First-principles data

Zn4Ni3Rh [P4/mmm, tetragonal] / GGA-PBEsol / bulk modulus 180 GPa
Ca2N2Se [C2/c, monoclinic] / PET-MAD-S 1.6 (machine-learned potential) / bulk modulus 50 GPa
cubic scandium mononitride / GGA-PBEsol / bulk modulus 214 GPa [experiment: bulk modulus = 221 GPa (powder, synchrotron XRD in a diamond anvil cell to 53.9 GPa)]
CaAs2O6 [C2/m, monoclinic] / r²SCAN / bulk modulus 32 GPa
half-Heusler BiPdSc [F-43m, cubic] / r²SCAN / bulk modulus 96 GPa
ZnAu3 [Pm-3m, cubic] / GGA-PBEsol / bulk modulus 159 GPa
Ga3Co2Ru [P4/mmm, tetragonal] / r²SCAN / bulk modulus 207 GPa
NaRuPb2O6 [R3] / HSE (remark: doubtful: it relaxed to a cell whose proportions differ from the given one's by over 8%) / bulk modulus 74 GPa
AgSn3 [P4/mmm] / PET-OMat-S (machine-learned potential) / bulk modulus 54 GPa
Cd2Si2PSb2As [C2, monoclinic] / GGA-PBEsol / bulk modulus 60 GPa
NbNi [P4/mmm] / LDA / bulk modulus 225 GPa
Cu3Au2 [I4/mmm, tetragonal] / HSE (remark: doubtful: the cell is unstable against strain in DFT) / bulk modulus 134 GPa
AlGaMgSe3Te [P1, triclinic] / GGA-PBEsol / bulk modulus 34 GPa
YLaMg [Cmcm, orthorhombic] / PET-MAD-S 1.6 (machine-learned potential) / bulk modulus 33 GPa
In2AgSbTe2 [I-4m2, tetragonal] / GGA-PBEsol / bulk modulus 44 GPa
Sc2SeS [R-3m] / MACE-MPA-0 (machine-learned potential) / bulk modulus 82 GPa